Simulation summary

HSE06 hybrid DFT predicts that NbBO₄ (space group I4₁/amd, #141) (temperature: 300) has a HSE06 κ_ph(300 K) along the crystallographic c axis from the Peierls–Boltzmann equation of 49.65 W m-1 K-1.
HSE06 hybrid DFT predicts that LaScP₂O₂N₄ (space group C2/c, #15) (temperature: 300) has a HSE06 κ_ph(300 K) along the crystallographic c axis from the Peierls–Boltzmann equation of 12.66 W m-1 K-1.
Experimentally, SnS2 (P-3m1) has a thermal conductivity of 3.45 W/(m K) (nanostructure, 16 nm, in the basal plane, 295 K, microfabricated thermoelectric measurement platform). HSE06 hybrid DFT gives stannic sulfide (space group Fd-3m, #227) (temperature: 300) a HSE06 κ_ph(300 K) along the crystallographic c axis from the Peierls–Boltzmann equation of 6.41 W m-1 K-1 and a relative increase in HSE06 κ_ph at room temperature with all elements monoisotopic of 1.8 %.
HSE06+D3 gives hafnium(II) chloride (space group P6₃/mmc, #194) (temperature: 300) a HSE06 κ_ph(300 K) along the crystallographic c axis from the Peierls–Boltzmann equation of 2.58 W m-1 K-1.
Experimentally, Al2SiO5 (P-1) has a thermal conductivity of 14.2 W/(m K) (kyanite, polycrystal, 298 K). HSE06 hybrid DFT gives kyanite (Al₂SiO₅) (space group P-1, #2) (temperature: 300) a HSE06 κ_ph(300 K) along the crystallographic c axis from the Peierls–Boltzmann equation of 23.05 W m-1 K-1.
HSE06 hybrid DFT predicts that Cs₂CdSnTe₄ (space group I-42m, #121) (temperature: 300) has a HSE06 κ_ph(300 K) along the crystallographic c axis from the Peierls–Boltzmann equation of 1.09 W m-1 K-1.
HSE06 hybrid DFT predicts that Ba₃Lu₂Y₂O₉ (space group R3, #146) (temperature: 300) has a HSE06 κ_ph(300 K) along the crystallographic c axis from the Peierls–Boltzmann equation of 1.55 W m-1 K-1.
HSE06 hybrid DFT predicts that Mg5Ge2N6 (space group Pmma) (temperature: 300) has a HSE06 κ_ph(300 K) along the crystallographic c axis from the Peierls–Boltzmann equation of 7.23 W m-1 K-1.
HSE06 hybrid DFT predicts that lithium niobite (space group R3m, #160) (temperature: 300) has a HSE06 κ_ph(300 K) along the crystallographic c axis from the Peierls–Boltzmann equation of 5.63 W m-1 K-1.
HSE06 hybrid DFT predicts that hexagonal lanthanum sesquioxide (temperature: 300) has a HSE06 κ_ph(300 K) along the crystallographic c axis from the Peierls–Boltzmann equation of 3.08 W m-1 K-1.
HSE06 hybrid DFT predicts that BaMgPdPtO₆ (space group P-31m, #162) (temperature: 300) has a HSE06 κ_ph(300 K) along the crystallographic c axis from the Peierls–Boltzmann equation of 2.56 W m-1 K-1.
HSE06 hybrid DFT gives antifluorite dilithium sulfide (temperature: 300, grain: 20) a HSE06 κ_ph(300 K) along the crystallographic c axis from the Peierls–Boltzmann equation of 13.09 W m-1 K-1.